Compound & Space group & System & Functional & Remark & Volume [Å³/atom] & experimental value \\
\hline
La2FeAlO6 & R-3 & +0.8% biaxial strain in the (0001) plane & PET-OMat-S (machine-learned potential) & - & 11.8 & - \\
tetragonal SnTiPb$_{2}$O$_{6}$ & P4/mmm, #123 & at 5 GPa & PET-MAD-S 1.6 (machine-learned potential) & - & 12.6 & - \\
tetragonal PdPtRu$_{3}$Si$_{5}$ & P4mm, #99 & - & MACE-MPA-0 (machine-learned potential) & - & 13.4 & - \\
wurtzite AlN & P63mc & +3% biaxial strain in the (0001) plane & MEAM (force field) & - & 10.7 & unstrained AlN (P63mc): volume = 10.43 Å³/atom (diffraction) \\
trigonal In$_{3}$AsSb$_{2}$ & P3m1, #156 & - & PET-OMAD-S (machine-learned potential) & - & 32.4 & - \\
tetragonal potassium niobium oxide & - & -0.8% biaxial strain in the (001) plane & PBE & - & 13.5 & unstrained KNbO3 (P4mm): volume = 12.98 Å³/atom (diffraction) \\
alpha-LiAlO2 & R-3m & -0.5% biaxial strain in the (0001) plane & PBEsol & - & 8.0 & unstrained LiAlO2 (P41212): volume = 10.43 Å³/atom (345 K, diffraction) \\
TiReS2Se2 & P-6m2 & - & LDA & - & 18.5 & - \\
orthorhombic Al$_{4}$PAs$_{3}$ & Pmm2, #25 & +3% biaxial strain in the (001) plane & LAK & - & 23.5 & - \\
hexagonal CoRh & P$\bar{6}$m2, #187 & +0.5% biaxial strain in the (11-20) plane & PBE & - & 13.0 & - \\
VFeN2 & P-4m2 & -3% uniaxial strain along [100] & PBEsol & - & 9.8 & - \\
tetragonal zirconium oxide & - & +2% uniaxial strain along [001] & rigid-ion Morse (force field) & doubtful & 11.2 & unstrained ZrO2 (P42/nmc): volume = 11.13 Å³/atom (diffraction) \\